Formula	Symmetry	System	measured	Functional	Remark	Result
Bi2FeAlO6	C2/m	at 8 GPa	-	rSCAN	doubtful: the result may owe much to the strain of another method's geometry	magnetic moment 0.41 Bohr magnetons per atom
Sc2Hf5ZrN2	Amm2	-	-	DFT-PBEsol	-	longest Hf–neighbour distance in the first coordination sphere 2.353 angstrom
wurtzite aluminum monophosphide	P6_3mc	under uniaxial strain of +3% in the [1-100] direction	-	DFT-PBE	without LO-TO splitting	top zone-centre optical mode 417 cm⁻¹
SrGa2 (strontium digallide)	P6/mmm	under uniaxial strain of -1.5% in the [1-100] direction	-	DFT-r2SCAN	without LO-TO splitting	top zone-centre optical mode 233 cm⁻¹
ordered WS0.5Se1.5	P-3m1	5% unlike-species pairs, P-3m1 ordering	-	SevenNet-0+D3(BJ) (machine-learned potential)	-	average volume per atom 19.5 Å³/atom
InAlPAs	P3m1	ε_biax = -2.4% in the (0001) plane, all other strains zero	-	GW (G₀W₀@LDA)	-	calculated band gap Eg 1.00 eV
Tl2PbZnBr6	P4/mmm	at a pressure of 1.5 GPa	-	DFT-PBE	-	calculated direct gap Eg,dir 1.915 eV
ordered W0.5Mo0.5Se2	-	2D form, under an in-plane biaxial strain of -1%	-	DFT-PBE	doubtful	average electron effective mass 0.68 m_0
Zn4GeSiO8	I-4	under uniaxial strain of +1.5% in the [100] direction	-	MACE-MPA-0+D3(BJ) (machine-learned potential)	-	E(ε) − E(0) 0.522 meV atom⁻¹; uniaxial stress (tension positive) 0.950 GPa
Hf2SnS3Se3	-	2D form, under an in-plane biaxial strain of +1.5%	-	DFT-r2SCAN	-	conduction band minimum below the vacuum level 5.54 eV
α-aluminum trihydride	-	at a pressure of 3 GPa	AlH3 (R-3c) at ambient pressure: a = 4.449, c = 11.804 Å (powder), density 1.48 g/cm³	DFT-PBE	-	a-axis lattice constant 4.307 angstrom; lattice parameter c 11.70 angstrom; theoretical density 1.591 g/cm^3; avg. NN distance rNN 1.710 angstrom; shortest center-to-vertex distance in the Al coordination polyhedron 1.710 angstrom; longest Al–neighbour distance in the first coordination sphere 1.710 angstrom
hexagonal close-packed osmium	-	-	-	DFT-PBE	-	density of states within about 0.2 eV of the Fermi energy 0.586 states/eV per atom; Fermi velocity averaged over the Fermi surface 8.001 10⁵ m/s